* V2CoNiSi2 in R3m: DFT-PBE maximum atom-resolved spin moment 0.545 μ_B
* AlBN2 in Cm, neutral vacant aluminum site (VAl) (5-fold site), (001) biaxial strain ε = -0.5% (indexed on the ordered crystal's axes), 32 atoms per cell: DFT-PBE (remark: doubtful) maximum atom-resolved spin moment 0.509 μ_B
* MnCdV2O7 in C2: DFT-PBEsol (remark: not the ground state) maximum atom-resolved spin moment 3.966 μ_B
* BaSr2Ti3O9 in P4/mmm, neutral vacant titanium site (VTi) (site 1 of 2), calculated in a cell of 30 atoms: DFT-r2SCAN (remark: doubtful: the cell's symmetry or starting geometry may have kept it from a lower structure) maximum atom-resolved spin moment 0.528 μ_B
* rutile chromium(IV) oxide (100) in P42/mnm, 8.8 Å thick film: DFT-PBEsol (remark: doubtful: differences from other cells or methods may come from unequal k-meshes, smearings or other settings) maximum atom-resolved spin moment 1.742 μ_B
* MnFeAlGaF10 in Cm: PBE+U maximum atom-resolved spin moment 4.706 μ_B
* ε-iron monosilicide (001) in P213, 8.8 Å thick film: SCAN maximum atom-resolved spin moment 2.527 μ_B
* NaTmO2 (001) in I41/amd, 5.1 Å thick film: DFT-PBE maximum atom-resolved spin moment 1.762 μ_B
* HfSiC2, (11-20) film, about 10 Å thick (on the ordered crystal's own axes), with V for the outermost Hf: DFT-r2SCAN maximum atom-resolved spin moment 0.649 μ_B
* CoZnSiO4 in Imma: DFT-PBEsol maximum atom-resolved spin moment 2.487 μ_B
* lacunar spinel V4GaS8 (001) in F-43m, 4.9 Å thick film: DFT-PBEsol maximum atom-resolved spin moment 0.740 μ_B
* ordered BaZr0.5Ti0.5O3 in P4mm, substitutional nitrogen on the oxygen site (NO) (next to 1 Ti and 1 Zr), 16.7% N-doped: DFT-PBE (remark: doubtful) maximum atom-resolved spin moment 0.501 μ_B
* HfVO4, (110) film, about 7 Å thick ({100} on the underlying tetragonal axes), with S for the outermost O: DFT-r2SCAN maximum atom-resolved spin moment 1.485 μ_B
* magnesium ferrite (MgFe2O4) in I41/amd: vdW-DF-cx maximum atom-resolved spin moment 3.680 μ_B [experiment: MgFe2O4 (spinel, Fd-3m): ordered moment 3.89 μB (for Fe, Fe3+ on tetrahedral A site, 14 mol% Mg on A sites, neutron diffraction)]
* CoNiTi2O6 in R3: DFT-r2SCAN (remark: not the ground state) maximum atom-resolved spin moment 2.486 μ_B
* TiNbCN in P-6m2, substitutional manganese on the titanium site (MnTi) (next to 5 N), 16.7% Mn-doped: DFT-HSE06 maximum atom-resolved spin moment 3.526 μ_B
* ilmenite-type LiNbO3 in R-3, neutral Nb-on-Li antisite, 40-atom cell: DFT-PBEsol (remark: doubtful) maximum atom-resolved spin moment 0.639 μ_B
* ZrPCl in P3m1, neutral Zr interstitial, under +0.8% of biaxial strain in the (0001) plane, 27-atom cell: DFT (LDA) maximum atom-resolved spin moment 0.000 μ_B
* zinc chromite (ZnCr2O4) in Fd-3m: DFT-r2SCAN (remark: not the ground state) maximum atom-resolved spin moment 2.887 μ_B
* NiO in R-3m: DFT-r2SCAN maximum atom-resolved spin moment 1.543 μ_B [experiment: ordered moment 1.8 μB (NaCl type, rhombohedrally distorted, for Ni)]
* vacancy-ordered double perovskite cesium tin(IV) bromide, neutral vacant cesium site (VCs), calculated in a cell of 36 atoms: DFT-PBEsol maximum atom-resolved spin moment 0.033 μ_B
* NaCrSe2 (11-20) in R-3m, 7.4 Å thick film: DFT-r2SCAN maximum atom-resolved spin moment 3.023 μ_B
* FeGa2F9 in P-3m1: DFT-PBE maximum atom-resolved spin moment 4.181 μ_B
* Tl2FeGeTe4 (100) in I-42m, 4.1 Å thick film: DFT-PBEsol maximum atom-resolved spin moment 3.172 μ_B
* MgP2TiS6 in C2, sheet, 1 layer: DFT-r2SCAN (remark: not the ground state) maximum atom-resolved spin moment 1.291 μ_B
* CoC2N2S2 in C2/m, sheet, 2-layer: rVV10 maximum atom-resolved spin moment 0.753 μ_B
* matlockite-type lanthanum oxide chloride, substitutional sulfur on the chlorine site (SCl), 1/16 substitution: DFT-r2SCAN (remark: doubtful) maximum atom-resolved spin moment 0.673 μ_B
* InGaZnO4 in R3m, Cd substituting for Ga, 1 in 4: DFT-r2SCAN maximum atom-resolved spin moment 0.240 μ_B
* O3-type NaCrS2 in R-3m, (11-20) surface, 7.1 Å film: DFT-PBE maximum atom-resolved spin moment 2.975 μ_B
* CsNiCl3 in P63/mmc: DFT-r2SCAN maximum atom-resolved spin moment 1.577 μ_B [experiment: ordered moment 1.1 μB (for Ni, neutron diffraction)]
* FeSbO4, (110) film, about 7 Å thick (on the ordered crystal's own axes): DFT-HSE06 maximum atom-resolved spin moment 2.811 μ_B
* ilmenite-type MnNiO3: DFT-PBE (remark: not the ground state) maximum atom-resolved spin moment 2.902 μ_B [experiment: ordered moment 2.2 μB (for Mn, neutron diffraction)]